Q: What does HSE06 give for gamma-cesium lead triiodide (-1% equibiaxial strain in (001))?
A: The theoretical band gap is 3.27 eV.

Task: estimate the DD-RSH-CAM result for PtCs₂F₄Cl₂ (I4/mmm).
Answer: theoretical band gap 6.08 eV

Q: What does r2SCAN+rVV10 give for Re₃S₂SeTe₃ (Cm) (at p = 6 GPa)?
A: The theoretical band gap is 0.00 eV.

Task: estimate the revTPSS result for GaAl2As3 (Pmn21).
Answer: theoretical band gap 1.36 eV

Task: estimate the DD-r2SCANH result for AlGaBaS₄ (P4/nbm).
Answer: theoretical band gap 4.69 eV

Task: estimate the DD-RSH-CAM result for HfCa₆Se₅S₃ (Fmm2).
Answer: theoretical band gap 3.53 eV

Task: estimate the GLLB-SC result for Cu₂BaGeS₄ (P3₁21) (+1.6% biaxial strain in (0001), no Poisson relaxation).
Answer: theoretical band gap 2.23 eV
In experiments on unstrained Cu2BaGeS4 (P3121), the band gap is 2.49 eV (UV-vis diffuse reflectance).

Task: estimate the AM05 result for ZnCaSi₂ (R-3m) (fixed CaZnGa₂ cell).
Answer: theoretical band gap 0.00 eV

Q: What does r2SCAN give for InAl4AsSb4 (R3m)?
A: The theoretical band gap is 0.30 eV.

Q: What does HSE03 give for AgLaSi (I4₁md)?
A: The theoretical band gap is 0.00 eV.

Q: What does TPSSh give for ZrSiO4 (I41/amd) (+1% biaxial strain in the (110) plane)?
A: The theoretical band gap is 5.76 eV.
As measured, unstrained ZrSiO4 (I41/amd) has a band gap of 7.1 eV (estimate from synchrotron-excited luminescence spectra).

Task: estimate the r2SCAN+rVV10 result for WZnS₄ (P2/c).
Answer: theoretical band gap 0.00 eV

Task: estimate the HSE06 result for In₂Ru (Fddd) (at p = 3 GPa).
Answer: theoretical band gap 0.00 eV

Q: What does LDA give for InLaSe₂ (Pmn2₁)?
A: The theoretical band gap is 1.11 eV.

Q: What does HSE06 give for SnAuHf₄N₂ (P-6m2)?
A: The theoretical band gap is 0.00 eV.

Task: estimate the BEEF-vdW result for Cu₃BaO₄ (Cmmm) (+2% equibiaxial strain in (010)).
Answer: theoretical band gap 0.00 eV